In5As2P3 [R3m] by HSE => calculated minimum direct energy gap 0.816 eV; vs experimental value: In5As2P3 (alloy, F-43m): band gap = 0.93 eV (film, 4 K, photoluminescence)
Ta5V [#65], ε_biax = +0.75% in the (010) plane by r²SCAN (remark: without LO-TO splitting) => ω_max(Γ) 220 cm-1
AsAuCs2 [#63] by r²SCAN => electron effective mass m* 0.42 m_e
Mo2NbSe8V [#25] by rVV10 => bulk modulus 47 GPa